Computed values

fcc iridium(110) slab, slab thickness = 4.1 Å; LDA; calculated band gap Eg 0.00 eV; vs experiment: bulk Ir (Fm-3m): band gap 0 eV (a metal, no gap)
CaZn5 [P6/mmm]; LDA; calculated band gap Eg 0.00 eV